Q: What does hybrid DFT (HSE06) give for lanthanum nickel manganese oxide (La₂NiMnO₆) (Fm-3m)?
A: The coupling between nearest neighbours by HSE06 (positive if antiferromagnetic) is -18.88 meV.

Task: estimate the hybrid DFT (HSE06) result for rhombohedral caesium germanium chloride (R3m).
Answer: band gap by HSE06 2.80 eV

Task: estimate the DFT-PBEsol result for perovskite potassium trifluoronickelate (Pm-3m).
Answer: width W of the frontier d bands 2.39 eV, strongest hopping in the frontier d bands 0.333 eV, spread of the frontier d orbitals' levels 0.82 eV, repulsion U in the frontier d bands by constrained RPA 8.3 eV, Hund's coupling J in the frontier d bands by constrained RPA 0.65 eV and ratio U/W of the frontier d bands by constrained RPA 3.48

Task: estimate the Cantera result for phosphoryl trifluoride (POF₃) (P-3m1) (energy: 40.6).
Answer: retention temperature 124 K, sublimation temperature at 1 bar 213 K and enthalpy of sublimation at 1 bar 36.6 kJ/mol

Q: What does DEVSIM give for In₂GaP₃ (Imm2) (thickness: 1500, lifetime: 10)?
A: The efficiency of the tandem cell is 30.7 %, the short-circuit current of the top cell is 24.2 mA/cm², the short-circuit current of the silicon cell is 18.4 mA/cm² and the open-circuit voltage of the top cell is 1.11 V.

Task: estimate the DFT (r2SCAN) result for Pb₃Bi (Pm-3m).
Answer: density 10.95 g/cm³, energy above competing phases 30 meV/atom, cohesive energy 2.65 eV/atom and states at Fermi level 0.52 per eV per atom

Q: What does py-sc-fermi give for zinc(II) selenide (ZnSe) (density: 18, kelvin: 300, masses: electron 0.13 hole 1.97)?
A: The log10 of the free holes per cm³ at 300 K is 17.2.

Task: estimate the r2SCAN, against HSE06's band edges result for the point defect O_N in aluminium nitride (AlN).
Answer: defect's donor level, below the conduction-band bottom 0.35 eV, defect's acceptor level, above the valence-band top 5.25 eV and defect's deepest level, from the nearer band edge 0.35 eV

Task: estimate the DFT (r2SCAN) result for Na3LiMo4O12 (Im-3m).
Answer: net moment 0.0 μB per atom

Q: What does DFT (r2SCAN) give for Na3SrMo4O12 (Im-3m)?
A: The density is 5.15 g/cm³, the energy above competing phases is 22 meV/atom, the cohesive energy is 5.40 eV/atom and the states at Fermi level is 0.25 per eV per atom.

Q: What does DFT (r2SCAN) give for LiEuN (P4₂/mmc)?
A: The volume is 16 Å³ per atom.

Task: estimate the linear response in r2SCAN result for fcc metallic lead (mu star: 0.09).
Answer: electron-phonon coupling λ in r2SCAN 1.63
In experiments on it, the electron–phonon coupling constant is 1.55 (inversion of superconducting tunnelling spectra).